Calculated properties

According to hybrid DFT (HSE06), Na3BiSe4 in Cmmm, no. 65 has a formation energy of -0.6 eV per atom.

At the DFT-PBEsol level, FeCu2Ga4 in I4/mmm, no. 139 shows a lowest optical phonon at the zone centre (negative if imaginary) of 73.08 cm⁻¹.

At the DFT (r2SCAN) level, MgHg4Se4Te in I-4m2, no. 119 shows a density of 7.035 g/cm³, a mean distance to the nearest neighbour of 2.670 Å, a lattice constant a of 4.415 Å, a lattice constant c of 30.76 Å and a mean distance from the Mg site to its 4 nearest neighbours of 2.589 Å.

At the DFT-PBEsol level, vanadium carbide in Cmcm, no. 63 (lattice parameters set to VB values) shows a density of states within about 0.2 eV of the Fermi level of 0.759 states/eV per atom and a mean Fermi velocity of 3.706 10⁵ m/s.

According to DFT-PBEsol, PTeSe in C2/m, no. 12 has a formation energy of 0.1 eV per atom.

Experiment gives FeCo2Ga (Fm-3m) a volume of 11.80 Å³/atom (diffraction). According to DFT (LDA), Heusler FeCo2Ga has a volume of 11 Å³ per atom.

At the DSH+SOC level, Cd4SSeTe2 in R3m, no. 160 (-1% (0001) biaxial strain) shows a theoretical band gap of 0.8 eV.

At the DFT-PBEsol level, Cu2PSe4 in I-42m, no. 121 shows a volume of 22 Å³ per atom.

At the DFT (r2SCAN) level, Zr6In2N in Fm-3m, no. 225 shows a volume of 20 Å³ per atom.

At the DFT-PBEsol level, SrPdF6 in Fm-3m, no. 225 (+3% (001) biaxial strain) (remark: without LO-TO splitting) shows a highest zone-center phonon of 596 cm⁻¹.

At the DFT (r2SCAN) level, Na2RuZnC6N6 in Fm-3m shows a hole mass (harmonic mean over directions) of 1.809 m_e.

According to PET-OMat-S+D3(BJ) (machine-learned potential), Mg3ZnGe2O8 in P-3m1, no. 164 has an elastic constant C44 of 56.41 GPa, a Poisson's ratio (Hill average) of 0.324, a longitudinal speed of sound in a polycrystal of 6.407 km/s, a transverse speed of sound in a polycrystal of 3.273 km/s and an elastic Debye temperature of 488.9 K.

According to optB88-vdW, Mg4IrPdGe2 in P-6m2 has a formation energy of -0.5 eV per atom.

At the r2SCAN+D4 level, KAgF2 in P6_3/mmc, no. 194 shows a static dielectric constant of 7.

According to DFT (LDA), TiTaNbRh in F-43m, no. 216 (lattice parameters set to TiTaMoRh values) has a density of states within about 0.2 eV of the Fermi level of 0.784 states/eV per atom.

At the DFT (r2SCAN) level, MgZn2In2Se6 in P1 (+1% biaxial strain in the (100) plane) shows a theoretical smallest direct gap of 1.447 eV.